Computed values

palmierite-type V2Sr3O8 by r2SCANh -> volume 14 Å³/atom; vs expt.: volume = 14.10 Å³/atom (diffraction)
SrZnIn2Sn [I4mm] by r2SCAN meta-GGA -> density 6.26 g/cm³, energy above competing phases 10 meV/atom, cohesive energy 2.67 eV/atom, states at Fermi level 0.21 per eV per atom